First-principles data

Al6AsSb5 in Pmm2 by DFT (PBEsol) -> polycrystalline longitudinal elastic wave velocity v_l 4.812 km/s, polycrystalline transverse sound velocity 2.697 km/s, θ_D^el 294.2 K
B4AlSb3As2 in Imm2, +1.5% uniaxial strain along [001] by r²SCAN+rVV10 -> density of states within about 0.2 eV of the Fermi energy 0.063 states/eV per atom
N2Sc3 in P-3m1, +1.5% equibiaxial strain in (0001) by r2SCAN meta-GGA -> strain along the (0001) plane normal -0.545 %
Nb4Rh4Sn3Sb in P-43m by optB88-vdW -> enthalpy of formation -0.44 eV atom⁻¹
CsCl-type InPd by TM -> density of states within about 0.2 eV of the Fermi energy 0.324 states/eV per atom, Fermi-surface average of v_F 10.57 10⁵ m/s
AlW in P4/mmm by HSEsol -> volume per atom 15.0 Å^3/atom
ordered CdS0.5Te0.5 in Cm by DFT (PBEsol) -> density of states within about 0.2 eV of the Fermi energy 0.187 states/eV per atom, Fermi-surface average of v_F 5.242 10⁵ m/s
CrNb2Ti in P4/mmm by MACE-MPA-0 (machine-learned potential) (remark: without LO-TO splitting) -> highest optical phonon frequency at Γ 227 cm-1
Fe2GeSiY in I4mm, +0.75% equibiaxial strain in (001) by r2SCAN meta-GGA (remark: doubtful: it relaxed to a cell whose proportions differ from the given one's by over 8%) -> lowest optical phonon frequency at Γ (imaginary shown as negative) 124.1 cm-1
Al2Cu2Nb2NiRh in P-4m2 by HSE06 hybrid DFT -> enthalpy of formation -0.43 eV atom⁻¹
Al4Ga2SbAs5 in R3 by MACE-MPA-0 (machine-learned potential) -> shear modulus (VRH average) 31.77 GPa, modulus of elasticity (Hill average) 82.55 GPa, second-order elastic constant C11 112.6 GPa, second-order elastic constant C12 51.53 GPa, second-order elastic constant C13 37.52 GPa, second-order elastic constant C33 138.9 GPa
CaPt2Zn3 in P6/mmm by DFT (PBEsol) -> second-order elastic constant C33 251.4 GPa, second-order elastic constant C44 49.86 GPa, orientationally averaged unscreened plasma frequency 6.212 eV, ħω_p,ab 4.883 eV, Drude ħω_p (c-axis component) 8.250 eV, bulk resistivity × MFP, directional mean 11.46 10⁻¹⁶ Ω m²
ordered TaZr0.75Ti0.25Si in C2/m by HSE06 hybrid DFT -> enthalpy of formation -0.44 eV atom⁻¹
I4MgV in R-3m, uniaxial strain ∥ [11-20]: +2.4% by rVV10 -> maximum site-projected spin moment 2.783 μB, ΔE vs. the undeformed cell 2.643 meV/atom, uniaxial normal stress (compression negative) 1.038 GPa
Mg2Pd3Sb in P-3m1 by AM05+SOC -> density of states within about 0.2 eV of the Fermi energy 0.356 states/eV per atom
AuCu2PS4 in I-42m by HSE06 hybrid DFT -> calculated smallest direct gap 2.025 eV
AlCoMnNi in F-43m by LDA+SOC -> net spin moment 1.14 μB/atom; vs measured: AlCoMnNi (alloy, Pm-3m): saturation moment per atom = 1.175 μB (5 K, magnetisation isotherm to 50 kOe)
BCdCl2CsO3Zn in R3 by LDA+U -> orientationally averaged electronic relative permittivity ε_r,∞ 2.572, n_avg (long-wavelength limit, mean over directions) 1.604, extraordinary minus ordinary refractive index -0.003
CdHg4Se3Te2 in Imm2, +1.6% biaxial strain in the (001) plane by SOGGA (remark: without LO-TO splitting) -> highest optical phonon frequency at Γ 171 cm-1
ZrAuAl in F-43m by OFR2 -> volume per atom 20.4 Å^3/atom
BiLiRuZr in F-43m by DFT (PBEsol) -> orientationally averaged effective hole mass (harmonic average) 0.637 m₀, shear modulus (VRH average) 57.73 GPa, modulus of elasticity (Hill average) 151.1 GPa, second-order elastic constant C11 188.5 GPa, second-order elastic constant C12 103.2 GPa
Mg2BeCdS4 in R3m by AM05 (remark: doubtful: it includes the strain energy of another functional's geometry) -> enthalpy of formation -0.96 eV atom⁻¹
Br2CsFSn in P21/m by r²SCAN+SOC -> conduction-band effective mass 0.55 m₀
ottemannite (S3Sn2) in Pnma, uniaxial strain ∥ [010]: +1.5% by PBEsol0 (remark: without LO-TO splitting) -> highest optical phonon frequency at Γ 334 cm-1